First-principles data

Q: What does WC give for ordered Cd₀.₄Zn₀.₆Te (space group I4̄m2, #119)?
A: The atomic volume is 31 Å³ per atom.

Task: estimate the DFT-PBEsol result for Ag2CuAl2 (space group C2/m).
Answer: atomic volume 15 Å³ per atom

Task: estimate the DFT-r2SCAN result for In₂HfSiO₇ (space group Cm, #8) (uniaxial strain ∥ [001]: -0.8%).
Answer: atomic volume 13 Å³ per atom

Task: estimate the DFT-HSE06 result for Cd₆S₂Se₃Te (space group Cm, #8) (+1.6% biaxial strain parallel to (001)).
Answer: atomic volume 29 Å³ per atom

Q: What does DFT-r2SCAN give for MgTaAu6 (space group P4/mmm) (-2.4% biaxial strain in the (100) plane)?
A: The atomic volume is 17 Å³ per atom.

Task: estimate the DFT-PBEsol result for NiPtAu₂Ag₄ (space group Pm, #6).
Answer: atomic volume 16 Å³ per atom

Task: estimate the PET-OMat-S (machine-learned potential) result for SrCu₂SiS₄ (space group P4̄2c, #112) (under an applied pressure of 6 GPa).
Answer: atomic volume 20 Å³ per atom

Task: estimate the DFT-r2SCAN result for W2Au (space group I4/mmm).
Answer: atomic volume 16 Å³ per atom

Task: estimate the DFT-HSE06 result for Mn₆GaGe (space group P6̄m2, #187).
Answer: atomic volume 17 Å³ per atom

Task: estimate the MACE-MPA-0 (machine-learned potential) result for VNb₂Mn₃ (space group I4/mmm, #139).
Answer: atomic volume 14 Å³ per atom

Q: What does DFT-r2SCAN give for AlSb (space group P63/mmc)?
A: The atomic volume is 23 Å³ per atom.
When AlSb (F-43m) is measured, the volume is 28.86 Å³/atom (diffraction).

Q: What does DFT-PBEsol give for SrAuIn (space group Pnma, #62) (+1.5% biaxial strain parallel to (001))?
A: The atomic volume is 26 Å³ per atom.

Q: What does DFT-r2SCAN give for Sr₂InBi₅ (space group I4/mmm, #139)?
A: The atomic volume is 32 Å³ per atom.

Task: estimate the WC result for CuHg₂AlSe₄ (space group Cm, #8) (uniaxial strain ∥ [001]: +1%).
Answer: atomic volume 24 Å³ per atom

Q: What does PET-OMat-S (machine-learned potential) give for Eu₂CuAu₃Pb₄ (space group C222, #21) (remark: doubtful: it relaxed to a cell whose proportions differ from the given one's by over 8%)?
A: The atomic volume is 28 Å³ per atom.

Q: What does r²SCAN+D3(BJ) give for C₁₈H₁₀Cl₂O₂S₂ (space group P1̄, #2)?
A: The atomic volume is 11 Å³ per atom.
When it is measured, the volume is 11.20 Å³/atom (130 K, diffraction).